Computed values

With HSE, we obtain for Nb2MoReSe8 in P3m1 (-3% (0001) biaxial strain) a density of states N(E) averaged over approximately EF ± 0.4 eV of 0.464 states/eV per atom.
With GGA-PBEsol, we obtain for La2Fe17 in R-3m (+1% (0001) biaxial strain) a density of states N(E) averaged over approximately EF ± 0.4 eV of 1.415 states/eV per atom, a spin polarization around the Fermi energy of -6.22 %, a max. atomic spin moment ms of 2.475 μB, an energy difference ΔE with respect to the unstrained lattice of 1.322 meV/atom and an average in-plane normal stress (+ tensile, − compressive) of 1.507 GPa.
Calculations on Hf2TaWS8 in P3m1 with r2SCAN+rVV10 yield a density of states N(E) averaged over approximately EF ± 0.4 eV of 0.296 states/eV per atom, a Voigt–Reuss–Hill shear modulus of 31.43 GPa, a Young's modulus (Voigt–Reuss–Hill average) of 76.01 GPa, a c11 of 163.1 GPa, a c12 of 32.79 GPa and a c13 of 10.26 GPa.
With HSE12s, we obtain for FeAu7 in I4/mmm a density of states N(E) averaged over approximately EF ± 0.4 eV of 0.269 states/eV per atom and a max. atomic spin moment ms of 3.840 μB.
Calculations on Nb3AlN2 in P6_3/mmc (-3% (0001) biaxial strain) with GGA-PBEsol yield a density of states N(E) averaged over approximately EF ± 0.4 eV of 0.600 states/eV per atom, an energy difference ΔE with respect to the unstrained lattice of 20.06 meV/atom and an average in-plane normal stress (+ tensile, − compressive) of -1.346 GPa.
Calculations on Ti4CoCu8Al3 in P4/mmm with optB88-vdW yield a density of states N(E) averaged over approximately EF ± 0.4 eV of 0.758 states/eV per atom, a spin polarization around the Fermi energy of -10.10 % and a max. atomic spin moment ms of 1.265 μB.
With AM05, we obtain for ScFeGe in I4/mmm (AFM, alternating (100) planes) a density of states N(E) averaged over approximately EF ± 0.4 eV of 0.632 states/eV per atom and a max. atomic spin moment ms of 0.000 μB. In experiments on ScFeGe (P-62m), the ordered moment is 0.53 μB (for Fe, at 4 K, by neutron diffraction, on a single crystal).
With r²SCAN, we obtain for Ag2BiGaSe4 in P1 (ordered, space group Cm) a density of states N(E) averaged over approximately EF ± 0.4 eV of 0.167 states/eV per atom and an energy relative to the C2/m ordering of 13.21 meV/atom.
Calculations on NbMoTe4 in P-3m1 (+2% biaxial strain in the (0001) plane, other dimensions held) with GAM yield a density of states N(E) averaged over approximately EF ± 0.4 eV of 0.472 states/eV per atom.
Calculations on Co2Ir3NiAl6 in Pm with r²SCAN yield a density of states N(E) averaged over approximately EF ± 0.4 eV of 0.263 states/eV per atom, a spin polarization around the Fermi energy of 24.66 % and a max. atomic spin moment ms of 0.931 μB.
Calculations on Fe5Co2Ni5 in C2/m (shear strain of +3.38% between the [010] and [001] directions) with r²SCAN yield a density of states N(E) averaged over approximately EF ± 0.4 eV of 0.648 states/eV per atom, a spin polarization around the Fermi energy of -59.47 %, a max. atomic spin moment ms of 3.043 μB, an energy difference ΔE with respect to the unstrained lattice of 4.812 meV/atom and a σ_shear of 4.030 GPa.
With optB88-vdW, we obtain for CuCr2S4 in I4_1/amd a density of states N(E) averaged over approximately EF ± 0.4 eV of 0.411 states/eV per atom, a spin polarization around the Fermi energy of 79.76 % and a max. atomic spin moment ms of 2.734 μB.